Crystal; Symmetry; Functional; Remark; Result; measured
TaFeGe; No. 62; r2SCAN; -; "maximum magnetic moment on an individual atom 2.51 μ_B; saturation magnetisation μ_0M_s 0.00 T; absolute spin polarisation at the Fermi level 0.00 %; energy gain of the FM state over the most stable alternative spin configuration -43 meV per magnetic atom"; -
Ni2Ge3O8; R-3m; r2SCAN+U; -; "maximum magnetic moment on an individual atom 1.69 μ_B; saturation magnetisation μ_0M_s 0.00 T; energy gain of the FM state over the most stable alternative spin configuration -85 meV per magnetic atom"; -
Fe5Co3; No. 229; r2SCAN; -; "maximum magnetic moment on an individual atom 2.96 μ_B; saturation magnetisation μ_0M_s 2.43 T; absolute spin polarisation at the Fermi level 9 %; energy gain of the FM state over the most stable alternative spin configuration 217 meV per magnetic atom"; -
LiTlNiF6; P42nm; r2SCAN+U; -; "maximum magnetic moment on an individual atom 1.75 μ_B; saturation magnetisation μ_0M_s 0.00 T; energy gain of the FM state over the most stable alternative spin configuration -1 meV per magnetic atom"; -
O1-lithium titanium disulfide; -; r2SCAN; the magnetic order is undecided; "maximum magnetic moment on an individual atom 0.67 μ_B; saturation magnetisation μ_0M_s 0.16 T; absolute spin polarisation at the Fermi level 37 %; energy gain of the FM state over the most stable alternative spin configuration 2 meV per magnetic atom"; -
Gd3CuO6; No. 38; r2SCAN+U; the magnetic order is undecided; "maximum magnetic moment on an individual atom 6.86 μ_B; saturation magnetisation μ_0M_s 0.57 T; energy gain of the FM state over the most stable alternative spin configuration -3 meV per magnetic atom"; -
Sr2ZnIrO6; No. 87; r2SCAN; -; "maximum magnetic moment on an individual atom 1.14 μ_B; saturation magnetisation μ_0M_s 0.00 T; energy gain of the FM state over the most stable alternative spin configuration -51 meV per magnetic atom"; -
Fe2CoAl; No. 129; r2SCAN; -; "maximum magnetic moment on an individual atom 2.79 μ_B; saturation magnetisation μ_0M_s 1.55 T; absolute spin polarisation at the Fermi level 20 %; energy gain of the FM state over the most stable alternative spin configuration 112 meV per magnetic atom"; -
ScCoAl; No. 38; r2SCAN; the magnetic order is undecided; "maximum magnetic moment on an individual atom 1.68 μ_B; saturation magnetisation μ_0M_s 0.00 T; absolute spin polarisation at the Fermi level 0.00 %; energy gain of the FM state over the most stable alternative spin configuration -1 meV per magnetic atom"; -
CoBe; Pm-3m; r2SCAN; -; "maximum magnetic moment on an individual atom 0.52 μ_B; saturation magnetisation μ_0M_s 0.31 T; absolute spin polarisation at the Fermi level 64 %; energy gain of the FM state over the most stable alternative spin configuration 13 meV per magnetic atom"; -
CaNi7O12; No. 204; r2SCAN; -; "maximum magnetic moment on an individual atom 0.86 μ_B; saturation magnetisation μ_0M_s 0.39 T; absolute spin polarisation at the Fermi level 100 %; energy gain of the FM state over the most stable alternative spin configuration 7 meV per magnetic atom"; -
CaLa2Sb2; No. 139; r2SCAN+rVV10; -; "maximum magnetic moment on an individual atom 0.07 μ_B; saturation magnetisation μ_0M_s 0.00 T; absolute spin polarisation at the Fermi level 0.00 %; energy gain of the FM state over the most stable alternative spin configuration -12 meV per magnetic atom"; -
ErMnSi; No. 62; r2SCAN; 4f moments left out; "maximum magnetic moment on an individual atom 3.56 μ_B; saturation magnetisation μ_0M_s 0.00 T; absolute spin polarisation at the Fermi level 0.00 %; energy gain of the FM state over the most stable alternative spin configuration -129 meV per magnetic atom"; -
orthorhombic chromium molybdate; -; r2SCAN+U; -; "maximum magnetic moment on an individual atom 2.36 μ_B; saturation magnetisation μ_0M_s 0.00 T; energy gain of the FM state over the most stable alternative spin configuration -9 meV per magnetic atom"; -
Y5V2O12; No. 2; r2SCAN+U; -; "maximum magnetic moment on an individual atom 0.40 μ_B; saturation magnetisation μ_0M_s 0.00 T; energy gain of the FM state over the most stable alternative spin configuration -4 meV per magnetic atom"; -
6H-barium ruthenate; -; r2SCAN; -; "maximum magnetic moment on an individual atom 1.15 μ_B; saturation magnetisation μ_0M_s 0.35 T; absolute spin polarisation at the Fermi level 100 %; energy gain of the FM state over the most stable alternative spin configuration 15 meV per magnetic atom"; BaRuO3 (3C cubic perovskite, Pm-3m): saturation moment per atom 0.16 μB
SrMn2P2; P-3m1; r2SCAN; -; "maximum magnetic moment on an individual atom 3.88 μ_B; saturation magnetisation μ_0M_s 0.00 T; energy gain of the FM state over the most stable alternative spin configuration -375.7 meV per magnetic atom"; -
RuNbO4; C2/m; r2SCAN; the magnetic order is undecided; "maximum magnetic moment on an individual atom 0.64 μ_B; saturation magnetisation μ_0M_s 0.17 T; absolute spin polarisation at the Fermi level 96 %; energy gain of the FM state over the most stable alternative spin configuration -0.7 meV per magnetic atom"; -
MgV4S8; No. 216; r2SCAN; -; "maximum magnetic moment on an individual atom 1.40 μ_B; saturation magnetisation μ_0M_s 0.29 T; energy gain of the FM state over the most stable alternative spin configuration 13 meV per magnetic atom"; -
HgTi5S8; No. 12; r2SCAN+rVV10; the magnetic order is undecided; "maximum magnetic moment on an individual atom 0.46 μ_B; saturation magnetisation μ_0M_s 0.00 T; absolute spin polarisation at the Fermi level 0.00 %; energy gain of the FM state over the most stable alternative spin configuration -4 meV per magnetic atom"; -
Mn5Ga2Si; No. 139; r2SCAN; the magnetic order is undecided; "maximum magnetic moment on an individual atom 3.53 μ_B; saturation magnetisation μ_0M_s 0.76 T; absolute spin polarisation at the Fermi level 20 %; energy gain of the FM state over the most stable alternative spin configuration -59 meV per magnetic atom"; -
Y2ZnSi; No. 11; r2SCAN; -; "maximum magnetic moment on an individual atom 0.11 μ_B; saturation magnetisation μ_0M_s 0.08 T; absolute spin polarisation at the Fermi level 24 %"; -
Al2TcCl6; No. 225; r2SCAN; -; "maximum magnetic moment on an individual atom 2.00 μ_B; saturation magnetisation μ_0M_s 0.00 T; energy gain of the FM state over the most stable alternative spin configuration -15 meV per magnetic atom"; -
Mn13Ge2; No. 2; r2SCAN; -; "maximum magnetic moment on an individual atom 3.78 μ_B; saturation magnetisation μ_0M_s 0.00 T; absolute spin polarisation at the Fermi level 0.00 %; energy gain of the FM state over the most stable alternative spin configuration -148 meV per magnetic atom"; -
LaMoO4; No. 15; r2SCAN; -; "maximum magnetic moment on an individual atom 0.44 μ_B; saturation magnetisation μ_0M_s 0.00 T; energy gain of the FM state over the most stable alternative spin configuration -2 meV per magnetic atom"; -
LiFeF3; No. 36; r2SCAN+U; -; "maximum magnetic moment on an individual atom 3.43 μ_B; saturation magnetisation μ_0M_s 0.00 T; energy gain of the FM state over the most stable alternative spin configuration -10 meV per magnetic atom"; -
Pt2MnSi; No. 47; r2SCAN; -; "maximum magnetic moment on an individual atom 4.14 μ_B; saturation magnetisation μ_0M_s 0.00 T; absolute spin polarisation at the Fermi level 0.00 %; energy gain of the FM state over the most stable alternative spin configuration -5 meV per magnetic atom"; -
Tl2Ni3F8; No. 12; r2SCAN+U; the magnetic order is undecided; "maximum magnetic moment on an individual atom 1.74 μ_B; saturation magnetisation μ_0M_s 0.34 T; energy gain of the FM state over the most stable alternative spin configuration 0.0 meV per magnetic atom"; -
PuPdSi3; No. 107; r2SCAN; the magnetic order is undecided; "maximum magnetic moment on an individual atom 5.04 μ_B; saturation magnetisation μ_0M_s 0.70 T; absolute spin polarisation at the Fermi level 69 %; energy gain of the FM state over the most stable alternative spin configuration 2 meV per magnetic atom"; -
ScIr3B2; No. 191; r2SCAN; the magnetic order is undecided; "maximum magnetic moment on an individual atom 0.25 μ_B; saturation magnetisation μ_0M_s 0.00 T; absolute spin polarisation at the Fermi level 0.00 %; energy gain of the FM state over the most stable alternative spin configuration -1 meV per magnetic atom"; -
ErZrMn4Si4; No. 123; r2SCAN; 4f moments left out; "maximum magnetic moment on an individual atom 2.27 μ_B; saturation magnetisation μ_0M_s 0.00 T; absolute spin polarisation at the Fermi level 0.00 %; energy gain of the FM state over the most stable alternative spin configuration -19 meV per magnetic atom"; -
Mn3FeAl4; No. 123; r2SCAN; -; "maximum magnetic moment on an individual atom 3.15 μ_B; saturation magnetisation μ_0M_s 0.06 T; absolute spin polarisation at the Fermi level 18 %; energy gain of the FM state over the most stable alternative spin configuration -38 meV per magnetic atom"; -